First-principles data

tetragonal platinum aluminum boride Pt15Al4B (P4mm) / DFT (r2SCAN) / calculated E_g 0.00 eV
hexagonal hafnium zirconium boride Hf2ZrB6 (P63/mmc) / DFT (r2SCAN) / calculated E_g 0.00 eV
tetragonal cobalt technetium oxide CoTcO4 (I41md) / DFT (r2SCAN) / calculated E_g 0.00 eV
orthorhombic cesium silver selenide Cs3AgSe (Pnma) / hybrid DFT (HSE06) / calculated E_g 1.97 eV
orthorhombic cesium sodium zirconium sulfide CsNaZrS3 (Cmcm) / hybrid DFT (HSE06) / calculated E_g 2.72 eV
orthorhombic beryllium aluminum oxide Be2Al2O5 (Cmc21) / hybrid DFT (HSE06) / calculated E_g 6.62 eV
brookite titania / an optimally tuned hybrid / calculated E_g 4.00 eV; vs lab value: band gap = 3.1 eV (brookite)
cubic Fe-Pt compound Fe13Pt3 (Pm-3m) / DFT (r2SCAN) / calculated E_g 0.00 eV
coesite (silicon dioxide) (C2/c) / r²SCAN0 / calculated E_g 9.00 eV; vs lab value: SiO2 (amorphous, fused silica): band gap = 9.0 eV (298 K)
TlAlCr2O8 (C2/m) / r²SCAN+rVV10 / calculated E_g 2.39 eV
Ag2Hf3O7 (P63) / hybrid DFT (HSE06) / calculated E_g 3.68 eV
rhombohedral lutetium cadmium titanium oxide Lu2CdTiO6 (R3) / hybrid DFT (HSE06) / calculated E_g 4.76 eV
K2LiFe3Se4 (C2/m) / DFT (r2SCAN) / calculated E_g 0.21 eV
rhombohedral thallium aluminum oxide TlAlO2 (R32) / hybrid DFT (HSE06) / calculated E_g 3.41 eV
chalcopyrite AgInSe2 (I-42d) / HSE06+D3 / calculated E_g 1.00 eV; vs lab value: band gap = 1.23 eV (chalcopyrite, 200 K, optical absorption)
trigonal rubidium manganese aluminum oxide RbMn2AlO6 (P-31m) / r²SCAN+rVV10 / calculated E_g 2.80 eV